[r2SCAN] RuSeS [No. 198]: high-frequency dielectric constant ε∞ = 15.5, ionic contribution to the dielectric constant = 3.80, index of refraction = 3.93, optical anisotropy Δn = 0.000, sub-bandgap reflectance = 0.354, high-frequency polarizability α∞ = 9.66 Å³ per formula unit
[HSE06] K2Au2SnS4 [P-1]: high-frequency dielectric constant ε∞ = 4.49, index of refraction = 2.12, optical anisotropy Δn = 0.196, sub-bandgap reflectance = 0.129, high-frequency polarizability α∞ = 30.5 Å³ per formula unit
[HSE06] K3SbS4 [Cmc21]: high-frequency dielectric constant ε∞ = 3.61, index of refraction = 1.90, optical anisotropy Δn = 0.017, sub-bandgap reflectance = 0.096, high-frequency polarizability α∞ = 25.2 Å³ per formula unit
[HSE06] K2S2O6 [P321]: high-frequency dielectric constant ε∞ = 2.15, index of refraction = 1.47, optical anisotropy Δn = 0.059, sub-bandgap reflectance = 0.036, high-frequency polarizability α∞ = 11.5 Å³ per formula unit; vs observed: refractive index 1.455 (trigonal)
[r2SCAN] SrTiGeO5 [No. 14]: high-frequency dielectric constant ε∞ = 4.21, ionic contribution to the dielectric constant = 21.2, index of refraction = 2.05, optical anisotropy Δn = 0.166, sub-bandgap reflectance = 0.119, high-frequency polarizability α∞ = 12.6 Å³ per formula unit
[HSE06] C12H10Cl2HgN2O4 [No. 2]: high-frequency dielectric constant ε∞ = 3.00, index of refraction = 1.73, optical anisotropy Δn = 0.304, sub-bandgap reflectance = 0.072, high-frequency polarizability α∞ = 32.1 Å³ per formula unit
[HSE06] K2PaF7 [C2/c]: high-frequency dielectric constant ε∞ = 2.27, index of refraction = 1.51, optical anisotropy Δn = 0.021, sub-bandgap reflectance = 0.041, high-frequency polarizability α∞ = 10.8 Å³ per formula unit
[HSE06] CaIn2F8 [No. 12]: high-frequency dielectric constant ε∞ = 2.12, index of refraction = 1.46, optical anisotropy Δn = 0.051, sub-bandgap reflectance = 0.035, high-frequency polarizability α∞ = 10.4 Å³ per formula unit
[HSE06] AgAuSe [No. 63]: high-frequency dielectric constant ε∞ = 7.99, index of refraction = 2.83, optical anisotropy Δn = 0.093, sub-bandgap reflectance = 0.228, high-frequency polarizability α∞ = 11.9 Å³ per formula unit
[r²SCAN+U and HSE06] CeSc3(BO3)4 [R32]: high-frequency dielectric constant ε∞ = 3.31, ionic contribution to the dielectric constant = 12.0, index of refraction = 1.82, optical anisotropy Δn = 0.081, sub-bandgap reflectance = 0.084, high-frequency polarizability α∞ = 23.0 Å³ per formula unit
[HSE06] Sc4Ti3O12 [No. 2]: high-frequency dielectric constant ε∞ = 4.82, index of refraction = 2.19, optical anisotropy Δn = 0.069, sub-bandgap reflectance = 0.140, high-frequency polarizability α∞ = 27.3 Å³ per formula unit
[r²SCAN and r²SCAN+rVV10] Ba2MgSe3 [No. 62]: high-frequency dielectric constant ε∞ = 5.01, ionic contribution to the dielectric constant = 6.05, index of refraction = 2.24, optical anisotropy Δn = 0.005, sub-bandgap reflectance = 0.146, high-frequency polarizability α∞ = 25.1 Å³ per formula unit
[HSE06] CuZn2TeO6 [No. 14]: high-frequency dielectric constant ε∞ = 4.18, index of refraction = 2.04, optical anisotropy Δn = 0.098, sub-bandgap reflectance = 0.118, high-frequency polarizability α∞ = 13.2 Å³ per formula unit
[r2SCAN] chromium disilicide (CrSi2) [No. 70]: high-frequency dielectric constant ε∞ = 29.7, ionic contribution to the dielectric constant = 32.6, index of refraction = 5.45, optical anisotropy Δn = 1.207, sub-bandgap reflectance = 0.476, high-frequency polarizability α∞ = 7.50 Å³ per formula unit; vs observed: CrSi2 (P6222): electronic permittivity 30, refractive index 5.3 (film, optical constants measured by Bost and Mahan)
[r²SCAN and r²SCAN+rVV10] rhombohedral cesium germanium bromide [No. 160]: high-frequency dielectric constant ε∞ = 5.07, ionic contribution to the dielectric constant = 8.73, index of refraction = 2.25, optical anisotropy Δn = 0.026, sub-bandgap reflectance = 0.148, high-frequency polarizability α∞ = 23.9 Å³ per formula unit
[r²SCAN+U and HSE06] huntite-type gadolinium chromium borate: high-frequency dielectric constant ε∞ = 3.72, ionic contribution to the dielectric constant = 6.79, index of refraction = 1.93, optical anisotropy Δn = 0.089, sub-bandgap reflectance = 0.101, high-frequency polarizability α∞ = 22.2 Å³ per formula unit